First-principles data

compound; space group; system; expt.; method; result
TiSiO4; C2; F-on-O substitution (site 4 of 5), x_F = 4.17%; -; DFT (PBE); "lattice constant a 5.675 Å; lattice constant b 9.828 Å; lattice constant c 9.067 Å; mean distance from the doped site to its 2 nearest neighbours 1.774 Å; change in volume per atom 1.247 %"
YNi5; P6/mmm; -; a = 4.891, c = 3.961 Å (CaCu5 type); DFT (PBEsol); "lattice constant a 4.806 Å; lattice constant c 3.900 Å"
Ga2AlPAs2; P3m1; -; -; DFT (PBE); "lattice constant a 4.005 Å; lattice constant c 9.800 Å; density 4.237 g/cm³; mean distance to the nearest neighbour 2.432 Å; shortest distance between two atoms 2.385 Å"
4H-Ag; P63/mmc; substitutional In dopant (site 1 of 2), substitution level 1/36; -; DFT-LDA; "lattice constant a 2.836 Å; lattice constant c 9.292 Å; mean distance from the doped site to its 12 nearest neighbours 2.859 Å; change in volume per atom 0.661 %"
YScInN3; P3m1; -; -; DFT (PBE); "lattice constant a 3.355 Å; lattice constant c 8.042 Å; density 6.156 g/cm³; mean distance to the nearest neighbour 2.330 Å; shortest distance between two atoms 2.273 Å"
CoPt2Ni3; -; (100) surface slab, ≈13-Å-thick layer, indices in the ordered crystal's lattice basis; -; DFT (PBE); "lattice constant a 2.670 Å; lattice constant b 4.466 Å; mean distance to the nearest neighbour 2.536 Å; height between the outermost atoms 10.59 Å"
TiCuAl4; I4/mmm; -; -; DFT (PBEsol); "lattice constant a 6.325 Å; lattice constant c 5.481 Å"
2H-SnS2; P-3m1; Br substituting for S, under +1.6% of biaxial strain in the (0001) plane, 1 in 18; -; PBE+D3(BJ); "lattice constant a 3.728 Å; lattice constant c 5.846 Å; mean distance from the doped site to its 3 nearest neighbours 2.877 Å; change in volume per atom 2.277 %"
LiNbO3; P4mm; -; LiNbO3 (R3c): density 4.64 g/cm³ (298 K); DFT (PBEsol); "lattice constant a 3.897 Å; lattice constant c 4.075 Å; density 3.966 g/cm³; mean distance to the nearest neighbour 1.925 Å; mean distance from Nb to its 5 nearest neighbours 1.941 Å"
Sr2CuO3; Immm; -; a = 3.503, b = 3.916, c = 12.716 Å (diffraction, on the paper's own axes); DFT (PBEsol); "lattice constant a 3.484 Å; lattice constant b 3.913 Å; lattice constant c 12.49 Å"
B2NP; R3m; -; -; DFT-LDA; "lattice constant a 2.876 Å; lattice constant c 14.34 Å"
WMo7N8; P2/m; -; -; DFT (PBE); "lattice constant a 4.957 Å; lattice constant b 2.857 Å; lattice constant c 11.44 Å; β of the conventional cell 90.00 °"
Hg2ZnSe3; C2; Al-on-Zn substitution, x_Al = 11.1%; -; DFT (r2SCAN); "lattice constant a 6.765 Å; lattice constant b 4.590 Å; lattice constant c 9.854 Å; mean distance from the doped site to its 4 nearest neighbours 2.438 Å; change in volume per atom -0.824 %"
W6PS5Se6; -; sheet, middle pair; -; DFT (PBE); "lattice constant a 11.35 Å; height between the outermost atoms 3.238 Å; shortest distance between the two P atoms 5.672 Å"
ordered LiZnAs0.75P0.25; P-43m; In-on-Zn substitution, substitution level 1/8; -; DFT (r2SCAN); "lattice constant a 5.942 Å; mean distance from the doped site to its 4 nearest neighbours 2.673 Å; change in volume per atom 4.471 %"
BaHfSe6; -; sheet; -; DFT (PBEsol); "lattice constant a 3.882 Å; mean distance to the nearest neighbour 2.796 Å; height between the outermost atoms 9.082 Å; mean distance from Ba to its 9 nearest neighbours 3.273 Å"
AlPO4; I-4; -; AlPO4 (phase not stated): density 2.57 g/cm³ (single crystal); DFT (PBEsol); "lattice constant a 5.056 Å; lattice constant c 7.418 Å; density 2.136 g/cm³; mean distance to the nearest neighbour 1.568 Å; mean distance from P to its 4 nearest neighbours 1.533 Å"
FeNiAs4; R-3m; Al-on-Fe substitution, substitution level 1/4; -; DFT (PBEsol); "lattice constant a 4.108 Å; lattice constant c 19.95 Å; mean distance from the doped site to its 8 nearest neighbours 2.638 Å; change in volume per atom 3.759 %"
Fe2O3; R-3c; -; Fe2O3 (haematite (α), R-3c): density 5.3 g/cm³; DFT (PBEsol); "lattice constant a 4.712 Å; lattice constant c 13.21 Å; density 6.265 g/cm³; mean distance to the nearest neighbour 1.871 Å; mean distance from Fe to its 6 nearest neighbours 1.908 Å"
Sn3Si4Ge7; R3m; -; -; DFT (PBE); "lattice constant a 4.145 Å; lattice constant c 71.20 Å"
2H-WS2; P63/mmc; Ta-on-W substitution, substitution level 1/8; -; r2SCAN+D3(BJ); "lattice constant a 3.195 Å; lattice constant c 12.24 Å; mean distance from the doped site to its 6 nearest neighbours 2.432 Å; change in volume per atom 0.424 %"
wurtzite InN; P63mc; -; a = 3.545, c = 5.703 Å (wurtzite, 298 K); DFT (r2SCAN); "lattice constant a 3.551 Å; lattice constant c 5.729 Å"
Mg3Ag13; P4mm; Cd-on-Ag substitution (site 8 of 9), substitution level 1/26; -; DFT (PBEsol); "lattice constant a 4.075 Å; lattice constant c 16.34 Å; mean distance from the doped site to its 12 nearest neighbours 2.919 Å; change in volume per atom 0.659 %"
GeTe; -; sheet; -; DFT (PBEsol); "lattice constant a 4.168 Å; lattice constant b 4.215 Å; height between the outermost atoms 3.037 Å"